According to SCAN+rVV10, BaGdO6I (P312) has a volume per atom of 16.8 Å3/atom.

At the AM05 level, Ca4Pd3Zn (Pmm2) shows a volume per atom of 23.2 Å3/atom.

According to DFT (PBEsol), Sr2CuAuO4 (C2/m) has a volume per atom of 14.7 Å3/atom.

At the PET-OMAD-S+D3(BJ) (machine-learned potential) level, C2H6ISb (Pbca) shows a volume per atom of 12.6 Å3/atom.

At the PET-MAD-S 1.6 (machine-learned potential) level, B2 IrAl (uniaxially strained by +3% along [110]) shows a volume per atom of 13.7 Å3/atom.

At the HSE06 hybrid DFT level, Ga2ScAl3N4P2 (Cm) (biaxial ε∥ = +2%, (001) plane) shows a volume per atom of 14.7 Å3/atom.

In experiments on RbAuO2 (Cmcm), the volume is 20.89 Å³/atom (diffraction). At the MACE-MPA-0 (machine-learned potential) level, RbAuO2 (Cmcm) shows a volume per atom of 23.3 Å3/atom.

According to HSE06 hybrid DFT, CdTaNi2 (P4/mmm) has a volume per atom of 14.9 Å3/atom.

According to HISS, LiY2Cu2 (P4/mbm) (P = 8 GPa) has a volume per atom of 19.5 Å3/atom.

According to DFT-LDA, NbCoNO (P4/nmm) has a volume per atom of 9.0 Å3/atom.

According to DFT (PBEsol), NaAg2AlCl6 (Fm-3m) has a volume per atom of 22.7 Å3/atom.

According to MACE-MPA-0 (machine-learned potential), Zr2Ni4GaSb (P-3m1) (uniaxially strained by -1% along [1-100]) has a volume per atom of 15.3 Å3/atom.

According to DFT (PBEsol), PtAg (R-3m) (biaxial ε∥ = +1%, (0001) plane) has a volume per atom of 15.8 Å3/atom.

According to DFT (PBEsol), Zr2SiGe (Fm-3m) (at 12 GPa) has a volume per atom of 16.7 Å3/atom.

According to PET-MAD-S 1.6 (machine-learned potential), TaV7 (I4/mmm) (P = 8 GPa) has a volume per atom of 13.4 Å3/atom.

At the CHGNet 0.3.0 (machine-learned potential) level, Ni4In3Sn2Sb (P3m1) shows a volume per atom of 19.0 Å3/atom.

According to PET-MAD-S 1.6 (machine-learned potential), La6As2SbBi3 (C2/m) (biaxial ε∥ = +2%, (010) plane) has a volume per atom of 34.8 Å3/atom.

According to DFT (PBEsol), PbCu3O2Se2 (Fmm2) has a volume per atom of 18.6 Å3/atom.

According to DFT (PBEsol), CaSnN2 (Pmmn) has a volume per atom of 15.2 Å3/atom.

At the r²SCAN+rVV10 level, La4PtO8 (Cmmm) shows a volume per atom of 14.3 Å3/atom.

In experiments on FePt (P4/mmm) at ambient pressure, the volume is 13.70 Å³/atom (diffraction). At the PET-OMat-S (machine-learned potential) level, L10 FePt (P4/mmm) (at 4 GPa) shows a volume per atom of 12.9 Å3/atom.

According to r2SCAN meta-GGA, Cd2AuZn3 (R-3m) (biaxial ε∥ = -1%, (0001) plane) has a volume per atom of 16.9 Å3/atom.

As measured, PdCu (Pm-3m) has a volume of 13.34 Å³/atom (diffraction). At the r²SCAN-L level, B2 PdCu (Pm-3m) shows a volume per atom of 13.6 Å3/atom.

According to MACE-MPA-0 (machine-learned potential), LaNa2BiS4 (P-1) (uniaxially strained by -3% along [001]) has a volume per atom of 24.9 Å3/atom.

According to DFT (PBEsol), La9Ir2Sn3 (P-3m1) has a volume per atom of 31.5 Å3/atom.

According to SCAN+rVV10, In2Al6As7Sb (P3m1) has a volume per atom of 24.7 Å3/atom.

According to MEAM (force field), Co5Ni3 (Cmmm) has a volume per atom of 11.0 Å3/atom.

At the DFT (PBEsol) level, Pd5Cd (C2/m) shows a volume per atom of 15.1 Å3/atom.

According to DFT (PBEsol), TaNb2BiO10 (Cm) (P = 8 GPa) has a volume per atom of 12.5 Å3/atom.

According to PET-OMat-S (machine-learned potential), YIrP (P-6m2) has a volume per atom of 19.0 Å3/atom.

At the DFT (PBEsol) level, Ti2Co2Ag (P4/mbm) shows a volume per atom of 13.5 Å3/atom.

According to PET-MAD-S 1.6+D3(BJ) (machine-learned potential), AuCd2InS4 (I-42m) has a volume per atom of 24.4 Å3/atom.